Formula	Symmetry	Theory	Result	expt.
TiPd<sub>4</sub>	I4/m	EAM (force field)	elastic constant C44 55.50 GPa; Poisson's ratio (Hill average) 0.391; longitudinal speed of sound in a polycrystal 4.426 km/s; transverse speed of sound in a polycrystal 1.875 km/s; elastic Debye temperature 253.0 K	-
WMoRhAl9	P312	MACE-MPA-0 (machine-learned potential)	elastic constant C44 74.04 GPa; Poisson's ratio (Hill average) 0.295; longitudinal speed of sound in a polycrystal 6.292 km/s; transverse speed of sound in a polycrystal 3.392 km/s; elastic Debye temperature 456.8 K	-
WAg<sub>2</sub>Cu	I4/mmm	PET-OMat-S (machine-learned potential)	elastic constant C44 63.41 GPa; Poisson's ratio (Hill average) 0.380	-
B4P2AsSb	P3m1	PET-OMat-S (machine-learned potential)	elastic constant C44 96.15 GPa; Poisson's ratio (Hill average) 0.167; Vickers hardness (empirical estimate) 16.96 GPa; longitudinal speed of sound in a polycrystal 7.901 km/s; transverse speed of sound in a polycrystal 4.995 km/s; elastic Debye temperature 680.2 K	-
K<sub>2</sub>NiCl<sub>4</sub>	P4/mmm	GGA-PBEsol	elastic constant C44 8.34 GPa; Poisson's ratio (Hill average) 0.248; longitudinal speed of sound in a polycrystal 3.358 km/s; transverse speed of sound in a polycrystal 1.943 km/s; elastic Debye temperature 211.9 K	-
MgYPdAu	F-43m	GGA-PBEsol	elastic constant C44 20.48 GPa; Poisson's ratio (Hill average) 0.399; longitudinal speed of sound in a polycrystal 3.734 km/s; transverse speed of sound in a polycrystal 1.532 km/s; elastic Debye temperature 192.7 K	-
CuNi4Al5	P4/mmm	PET-OMat-S (machine-learned potential)	elastic constant C44 111.2 GPa; Poisson's ratio (Hill average) 0.305	-
Ba<sub>2</sub>SrIn<sub>4</sub>O<sub>9</sub>	R32	GGA-PBEsol	elastic constant C44 24.47 GPa; highest zone-centre vibration of the computed cell 627.5 cm⁻¹; Poisson's ratio (Hill average) 0.340; longitudinal speed of sound in a polycrystal 5.069 km/s; transverse speed of sound in a polycrystal 2.494 km/s; elastic Debye temperature 337.6 K	-
AgNiTe<sub>2</sub>	R-3m	SevenNet-l3i5 (machine-learned potential)	elastic constant C44 4.17 GPa; Poisson's ratio (Hill average) 0.440; longitudinal speed of sound in a polycrystal 3.154 km/s; transverse speed of sound in a polycrystal 1.032 km/s; elastic Debye temperature 123.9 K	-
Ti<sub>3</sub>Mo<sub>3</sub>C<sub>4</sub>N<sub>2</sub>	P4mm	PET-OMAD-S (machine-learned potential)	elastic constant C44 108.2 GPa; Poisson's ratio (Hill average) 0.285; longitudinal speed of sound in a polycrystal 8.122 km/s; transverse speed of sound in a polycrystal 4.453 km/s; elastic Debye temperature 688.7 K	-
Ca2ScS3	P-3m1	PET-OMat-S (machine-learned potential)	elastic constant C44 56.88 GPa; Poisson's ratio (Hill average) 0.225; longitudinal speed of sound in a polycrystal 6.728 km/s; transverse speed of sound in a polycrystal 4.008 km/s; elastic Debye temperature 478.1 K	-
Ba<sub>3</sub>B<sub>2</sub>Hf<sub>3</sub>O<sub>12</sub>	P-62m	SevenNet-0 (machine-learned potential)	elastic constant C44 31.23 GPa; Poisson's ratio (Hill average) 0.330; longitudinal speed of sound in a polycrystal 5.535 km/s; transverse speed of sound in a polycrystal 2.788 km/s; elastic Debye temperature 381.2 K	-
RbLi2AsBr6	R-3	PET-OMat-S (machine-learned potential)	elastic constant C44 3.62 GPa; Poisson's ratio (Hill average) 0.280; longitudinal speed of sound in a polycrystal 2.478 km/s; transverse speed of sound in a polycrystal 1.370 km/s; elastic Debye temperature 140.8 K	-
BaIr<sub>2</sub>As<sub>2</sub>	I4/mmm	PET-MAD-S 1.6 (machine-learned potential)	elastic constant C44 30.32 GPa; Poisson's ratio (Hill average) 0.282; longitudinal speed of sound in a polycrystal 3.750 km/s; transverse speed of sound in a polycrystal 2.066 km/s; elastic Debye temperature 246.9 K	Debye temperature 202 K (polycrystal, calorimetric, T³ term of the heat capacity)
CdTiTa	P4/nmm	MACE-MPA-0 (machine-learned potential)	elastic constant C44 54.34 GPa; Poisson's ratio (Hill average) 0.360; longitudinal speed of sound in a polycrystal 3.613 km/s; transverse speed of sound in a polycrystal 1.691 km/s; elastic Debye temperature 212.7 K	-
PtHgF6	R-3	PET-OMat-S (machine-learned potential)	elastic constant C44 19.46 GPa; Poisson's ratio (Hill average) 0.311; longitudinal speed of sound in a polycrystal 2.403 km/s; transverse speed of sound in a polycrystal 1.259 km/s; elastic Debye temperature 168.9 K	-
PdAuIn4	P4/mmm	PET-OMat-S (machine-learned potential)	elastic constant C44 28.30 GPa; Poisson's ratio (Hill average) 0.306; longitudinal speed of sound in a polycrystal 3.164 km/s; transverse speed of sound in a polycrystal 1.673 km/s; elastic Debye temperature 194.1 K	-
Zr<sub>2</sub>ZnSi	P4/mmm	MACE-MPA-0 (machine-learned potential)	elastic constant C44 58.90 GPa; Poisson's ratio (Hill average) 0.410; longitudinal speed of sound in a polycrystal 4.586 km/s; transverse speed of sound in a polycrystal 1.791 km/s; elastic Debye temperature 230.8 K	-
Zr<sub>2</sub>Ti<sub>2</sub>PbSb	I4mm	PET-OMAD-S (machine-learned potential)	elastic constant C44 38.22 GPa; Poisson's ratio (Hill average) 0.346; longitudinal speed of sound in a polycrystal 4.406 km/s; transverse speed of sound in a polycrystal 2.140 km/s; elastic Debye temperature 261.6 K	-
SrRuGa	P4/nmm	MACE-MPA-0 (machine-learned potential)	elastic constant C44 17.98 GPa; Poisson's ratio (Hill average) 0.170; longitudinal speed of sound in a polycrystal 2.981 km/s; transverse speed of sound in a polycrystal 1.879 km/s; elastic Debye temperature 210.8 K	-
ordered Zr<sub>2</sub>NTe<sub>0.5</sub>Se<sub>0.5</sub>	P-6m2	MACE-MPA-0 (machine-learned potential)	elastic constant C44 92.12 GPa; Poisson's ratio (Hill average) 0.290; longitudinal speed of sound in a polycrystal 6.016 km/s; transverse speed of sound in a polycrystal 3.274 km/s; elastic Debye temperature 422.1 K	-
LiZrRhSi	F-43m	GGA-PBEsol	elastic constant C44 101.3 GPa; Poisson's ratio (Hill average) 0.290; longitudinal speed of sound in a polycrystal 6.257 km/s; transverse speed of sound in a polycrystal 3.405 km/s; elastic Debye temperature 465.4 K	-
MgCoSb	F-43m	GGA-PBEsol	elastic constant C44 44.34 GPa; Poisson's ratio (Hill average) 0.293; longitudinal speed of sound in a polycrystal 5.040 km/s; transverse speed of sound in a polycrystal 2.726 km/s; elastic Debye temperature 346.9 K	-
ordered Mg<sub>0.4</sub>Hg<sub>0.2</sub>Zn<sub>0.4</sub>Te	R3m	PET-OMAD-S (machine-learned potential)	elastic constant C44 11.51 GPa; Poisson's ratio (Hill average) 0.346; longitudinal speed of sound in a polycrystal 3.304 km/s; transverse speed of sound in a polycrystal 1.605 km/s; elastic Debye temperature 170.2 K	-
Lu<sub>6</sub>TaO<sub>12</sub>	R-3	MACE-MPA-0 (machine-learned potential)	elastic constant C44 68.62 GPa; highest zone-centre vibration of the computed cell 729.5 cm⁻¹; Poisson's ratio (Hill average) 0.306; longitudinal speed of sound in a polycrystal 5.068 km/s; transverse speed of sound in a polycrystal 2.680 km/s; elastic Debye temperature 380.6 K	-
Ga<sub>6</sub>PSb<sub>5</sub>	P3m1	GGA-PBEsol	elastic constant C44 26.30 GPa; Poisson's ratio (Hill average) 0.256; Vickers hardness (empirical estimate) 4.808 GPa; longitudinal speed of sound in a polycrystal 4.236 km/s; transverse speed of sound in a polycrystal 2.425 km/s; elastic Debye temperature 267.2 K	-
CaMgPtGe2	I-4m2	PET-OMat-S (machine-learned potential)	elastic constant C44 40.68 GPa; Poisson's ratio (Hill average) 0.293; longitudinal speed of sound in a polycrystal 4.224 km/s; transverse speed of sound in a polycrystal 2.284 km/s; elastic Debye temperature 280.3 K	-
Ca<sub>2</sub>SbBr	P4/mmm	GGA-PBEsol	elastic constant C44 15.96 GPa; Poisson's ratio (Hill average) 0.245; longitudinal speed of sound in a polycrystal 4.074 km/s; transverse speed of sound in a polycrystal 2.368 km/s; elastic Debye temperature 252.6 K	-
Al<sub>8</sub>Si	I4/mmm	PET-MAD-S 1.6 (machine-learned potential)	elastic constant C44 29.37 GPa; Poisson's ratio (Hill average) 0.375; longitudinal speed of sound in a polycrystal 6.472 km/s; transverse speed of sound in a polycrystal 2.892 km/s; elastic Debye temperature 388.1 K	-
LiScNiGe	F-43m	rVV10	elastic constant C44 81.68 GPa; Poisson's ratio (Hill average) 0.236; longitudinal speed of sound in a polycrystal 5.801 km/s; transverse speed of sound in a polycrystal 3.409 km/s; elastic Debye temperature 465.9 K	-
PbLa2SnO6	R3	MACE-MPA-0+D3(BJ) (machine-learned potential)	elastic constant C44 36.70 GPa; Poisson's ratio (Hill average) 0.361; longitudinal speed of sound in a polycrystal 4.546 km/s; transverse speed of sound in a polycrystal 2.120 km/s; elastic Debye temperature 280.2 K	-
Cs2K2OI2	I4/mmm	MACE-MPA-0 (machine-learned potential)	elastic constant C44 2.04 GPa; Poisson's ratio (Hill average) 0.293	-